DFT results

Mg4HgS5 (R3m), (11-20) surface / r²SCAN / γ$_{surf}$ 0.57 J/m2
Cu2InAlS4 (I-4) / HSE / calculated minimum direct band gap 2.07 eV / calculated E$_g$ (with SOC) 2.05 eV
Rh$_2$ZrGa (I4/mmm) / r²SCAN / mass per unit volume 9.82 g/cm³ / energy relative to competing phases -63 meV atom⁻¹ / cohesive energy 5.80 eV/atom / density of states at the Fermi level 0.26 per eV per atom
sinoite (Si$_2$ON$_2$) / the RPA on formation and cohesion (on r²SCAN's orbitals) / cohesive energy in the random-phase approximation 5.96 eV/atom / formation energy in the random phase approximation -1.77 eV/atom [measured: formation enthalpy -888 kJ/mol (powder, 298.15 K, Knudsen-cell mass spectrometry)]
MgScAlO4 (R3m) / AFQMC on cohesion (against r²SCAN) / cohesive energy correction ΔE$_{coh}$ from AFQMC -0.05 eV/atom
Hf$_3$FeCo$_8$ (R3m) / r²SCAN / shear modulus 78 GPa / modulus of elasticity in tension 204 GPa
Ti6SiN4 (P63/mmc) / r²SCAN (remark: the magnetic order is undecided) / total magnetic moment per atom 0.09 Bohr magnetons per atom
Ge$_3$Te$_4$ (R-3m) / r²SCAN+rVV10 / shear modulus 7 GPa / modulus of elasticity in tension 19 GPa
Li2TeS3 (P21/c) / diffusion Monte Carlo on cohesion (with LDA's fixed nodes) / E$_{coh}$ (DMC) 3.14 eV/atom
TiAsTe (Immm) / r²SCAN+rVV10 / direction-averaged CLTE at 300 K (full QHA with r2SCAN) 13.6 ppm/K / degree of cancellation of the positive thermal expansivity contribution by negative-γ phonon modes at T = 300 K (r2SCAN meta-GGA) 0.00 %
(131)-oriented Ti$_3$AsN surface (Cmcm) / r²SCAN / γ$_{surf}$ 1.76 J/m2
ZrVO$_4$ (P2/c) / r²SCAN+U / shear modulus 100 GPa / modulus of elasticity in tension 262 GPa
Ba₃SnRuO₇ (I4mm) / r²SCAN / mass per unit volume 6.90 g/cm³ / energy relative to competing phases 24 meV atom⁻¹ / cohesive energy 5.32 eV/atom / density of states at the Fermi level 0.20 per eV per atom
Ru$_2$FeSi (R-3m) / the RPA on formation and cohesion (on r²SCAN's orbitals) / formation energy in the random phase approximation -0.321 eV/atom / cohesive energy in the random-phase approximation 5.78 eV/atom
FeNi$_7$ (Fm-3m) / r²SCAN / largest atom-resolved magnetic moment 3.13 Bohr magnetons / μ_0M_s 1.09 T / spin polarization ratio at the Fermi energy (absolute value) 67 % / FM stabilisation energy against the most favourable competing order 61 meV per magnetic atom
Sr$_2$ScF$_7$ (P2$_1$/c) / r²SCAN+rVV10 / enthalpy of formation -4.33 eV/atom
K2ZnTe2 (P-4m2) / r²SCAN+rVV10 / enthalpy of formation -0.93 eV/atom
α″-Fe$_8$N / r²SCAN / mass per unit volume 7.58 g/cm³ / energy relative to competing phases -27 meV atom⁻¹ / cohesive energy 4.74 eV/atom / density of states at the Fermi level 0.36 per eV per atom [measured: density 7.5 g/cm³ (x-ray density)]
Ba3(PO4)2 (R-3m) / AFQMC on cohesion (against r²SCAN) / cohesive energy correction ΔE$_{coh}$ from AFQMC -0.04 eV/atom
LiAsSe$_2$ (Cc) / r²SCAN+rVV10 / shear modulus 18 GPa / modulus of elasticity in tension 43 GPa
Rb$_2$K$_2$OBr$_2$ (I4/mmm) / HSE / calculated minimum direct band gap 2.14 eV
2H-barium nickel trioxide (P6₃/mmc, No. 194) / r²SCAN / total magnetic moment per atom 0.00 Bohr magnetons per atom
Ca$_2$RuO$_4$ (P2$_1$/c) / r²SCAN / largest atom-resolved magnetic moment 1.12 Bohr magnetons / μ_0M_s 0.27 T / spin polarization ratio at the Fermi energy (absolute value) 100 % / FM stabilisation energy against the most favourable competing order 6 meV per magnetic atom [measured: Ca2RuO4 (Pbca): ordered moment 1.3 μB (for Ru, by neutron diffraction, on a powder)]
Y5Ni2As (I4/mcm) / PBEsol+DMFT at 600 K with a fixed double counting, paramagnetic / gap in the paramagnetic DMFT spectral function 0.0 eV / DMFT mass renormalization 1.05 / Sommerfeld coefficient γ per formula unit from DMFT 18.7 mJ/(mol K²) / maximum instantaneous local moment along a single axis (DMFT) 1.03 Bohr magnetons / largest long-lived local moment along one axis in paramagnetic DMFT 0.04 Bohr magnetons
Mg$_4$V$_2$O$_9$ (P-3c1) / r²SCAN+U / compression modulus 169 GPa
CdCr$_2$Te$_4$ (Fd-3m) / r²SCAN / largest atom-resolved magnetic moment 3.18 Bohr magnetons / μ_0M_s 0.35 T / FM stabilisation energy against the most favourable competing order 18 meV per magnetic atom
spinel Ni$_2$GeO$_4$, start: HSE06 / DFT (HSE06) / E$_g$ (HSE06 starting point for G₀W₀) 3.90 eV
CsHPO$_3$F (P-1) / r²SCAN / mass per unit volume 3.38 g/cm³ / energy relative to competing phases -6 meV atom⁻¹ / cohesive energy 4.55 eV/atom
(210)-oriented monoclinic ZnAs$_2$ surface / r²SCAN+rVV10 / γ$_{surf}$ 0.64 J/m2
Ruddlesden-Popper Ba$_2$SnO$_4$ / r²SCAN / mass per unit volume 6.60 g/cm³ / energy relative to competing phases -30 meV atom⁻¹ / cohesive energy 5.28 eV/atom [measured: Ba2SnO4 (I4/mmm): density 6.4 g/cm³ (nanostructure, experimental, nanocrystalline powder, hydrostatic in toluene)]
LiGeCl3 (R3c) / HSE / calculated bandgap 4.84 eV
Zr$_2$CN (R-3m) / r²SCAN / mass per unit volume 6.88 g/cm³ / energy relative to competing phases 8 meV atom⁻¹ / cohesive energy 7.47 eV/atom / density of states at the Fermi level 0.25 per eV per atom